According to BEEF-vdW, perovskite KNiF₃ has a G_iso of 37.6 GPa, an isotropic Young's modulus of 95.3 GPa, an isotropic Poisson ratio ν of 0.268, a C11 of 124 GPa, a C12 of 40.3 GPa and a C13 of 40.3 GPa. In the lab, it shows a shear modulus of 45.6 GPa (VRH average of elastic constants of Rousseau et al.) and a Poisson's ratio of 0.273 (perovskite, 298 K, Hill average of measured single-crystal constants, ultrasonic pulse).